{"compound": "InGa2BSb4", "space_group": "R3m", "method": "LDA", "atomic volume [Å^3/atom]": 27.0}
{"compound": "GeSi5C6", "space_group": "Pmm2", "method": "GFN1-xTB (tight binding)", "atomic volume [Å^3/atom]": 11.4}
{"compound": "Au8Sn", "space_group": "I4/mmm", "method": "r²SCAN", "remark": "doubtful", "D(E) averaged from about 0.2 eV below to about 0.2 eV above E_F [states/eV per atom]": 0.268}
{"compound": "NaLaIn2Cl6", "space_group": "R3", "method": "PBEsol", "single-crystal elastic constant C44 [GPa]": 6.12, "ν_H": 0.362, "longitudinal acoustic velocity (polycrystalline average) [km s⁻¹]": 2.588, "polycrystalline transverse sound velocity [km s⁻¹]": 1.204, "elastic Debye temperature θ_D [K]": 128.7}
{"compound": "GaIn3As4", "space_group": "P-3m1", "system": "+3% shear strain between [1-100] and [0001]", "method": "CHGNet 0.3.0 (machine-learned potential)", "lowest Γ-point phonon frequency excluding acoustic modes (imaginary reported as negative) [cm^-1]": -95.63}
{"compound": "TiSiO4", "space_group": "I-4", "system": "+3% biaxial strain in the (001) plane, other dimensions held", "method": "PBEsol", "remark": "doubtful", "distance from oxygen to the closest atom in its first coordination shell [Å]": 1.653}
{"compound": "CaLaPd", "space_group": "Cmcm", "method": "HSE06", "remark": "without LO-TO splitting", "highest-frequency Γ mode without LO–TO splitting [cm^-1]": 164}
{"compound": "LiICl2", "space_group": "P63/mmc", "method": "WC", "directional harmonic mean hole mass ⟨1/m_h*⟩⁻¹ [m_e]": 0.910}
{"compound": "TiZrMoSi6", "space_group": "P2", "method": "r2SCAN+SOC", "formation energy per atom [eV per atom]": -0.47}
{"compound": "In3BiO7", "space_group": "Cmcm", "method": "r²SCAN", "ρ_calc [g/cm³]": 7.875, "average distance from each atom to its closest neighbor [Å]": 2.126, "a-axis length [Å]": 7.297, "length of lattice vector b [Å]": 10.35, "c [Å]": 7.429, "mean separation ⟨d⟩ between indium and its 7 closest neighbors [Å]": 2.301}
{"compound": "NbMo", "space_group": "Fd-3m", "method": "PET-OMAD-S (machine-learned potential)", "modulus of rigidity (Hill average) [GPa]": 59.66, "aggregate Young's modulus Y (VRH) [GPa]": 163.0, "single-crystal elastic constant C11 [GPa]": 320.4, "single-crystal elastic constant C12 [GPa]": 143.7, "single-crystal elastic constant C44 [GPa]": 45.66, "ν_H": 0.366}
{"compound": "NaCl-type NaBr", "system": "+2% strain along the [110] axis, no transverse cell relaxation", "observed": "unstrained NaBr (Fm-3m): band gap 7.1 eV", "method": "HSE06@PBE", "calculated bandgap [eV]": 5.20}
{"compound": "RbMgN3O6", "space_group": "R3", "method": "r²SCAN", "lowest Γ-point phonon frequency excluding acoustic modes (imaginary reported as negative) [cm^-1]": 81.59, "mean electronic dielectric constant ε_∞": 2.651, "zero-frequency electronic refractive index (directional average)": 1.628, "refractive index difference n_e − n_o": -0.025}
{"compound": "ZrP2O6F2", "space_group": "P-3m1", "system": "+1% (0001) biaxial strain", "method": "B3LYP", "calculated direct gap E_g,dir [eV]": 6.194}
{"compound": "BaGaSiF", "space_group": "P4/nmm", "system": "using the BaAlSiF cell parameters", "method": "v2-sregTM", "remark": "doubtful", "D(E) averaged from about 0.2 eV below to about 0.2 eV above E_F [states/eV per atom]": 0.106}
{"compound": "GeSi3", "space_group": "Cm", "method": "GFN1-xTB (tight binding)", "atomic volume [Å^3/atom]": 22.5}
{"compound": "BeHg2ZnTe4", "space_group": "R3m", "system": "-1.2% (10-10) biaxial strain", "method": "PBEsol", "atomic volume [Å^3/atom]": 29.2}
{"compound": "MnTiF6", "space_group": "Fm-3m", "system": "-1% uniaxial strain along [111]", "method": "LAK", "maximum site-projected spin moment [μ_B]": 4.613}
{"compound": "CaSnS2", "space_group": "P4/mmm", "system": "using the CaSnSe2 cell parameters", "method": "r²SCAN", "calculated direct gap E_g,dir [eV]": 0.283}
{"compound": "W3Te5Se", "space_group": "Cm", "method": "rVV10", "directional harmonic mean hole mass ⟨1/m_h*⟩⁻¹ [m_e]": 1.281, "modulus of rigidity (Hill average) [GPa]": 25.83, "aggregate Young's modulus Y (VRH) [GPa]": 64.10, "ν_H": 0.241}
{"compound": "Ca2BN2Br", "space_group": "R-3m", "method": "LDA", "calculated bandgap [eV]": 3.16}
{"compound": "Y3Sc2AlN6", "space_group": "P4/mmm", "method": "PBEsol", "lowest Γ-point phonon frequency excluding acoustic modes (imaginary reported as negative) [cm^-1]": -285.3}
{"compound": "TlInS2", "space_group": "R3m", "method": "PET-OMAD-S (machine-learned potential)", "modulus of rigidity (Hill average) [GPa]": 22.66, "aggregate Young's modulus Y (VRH) [GPa]": 59.22, "single-crystal elastic constant C11 [GPa]": 82.08, "single-crystal elastic constant C12 [GPa]": 38.39, "single-crystal elastic constant C13 [GPa]": 32.13, "single-crystal elastic constant C33 [GPa]": 90.30}
{"compound": "NdNiSi3", "space_group": "I4mm", "method": "PBEsol", "D(E) averaged from about 0.2 eV below to about 0.2 eV above E_F [states/eV per atom]": 1.279, "spin polarisation in the vicinity of the Fermi level [%]": 78.80, "maximum site-projected spin moment [μ_B]": 3.164}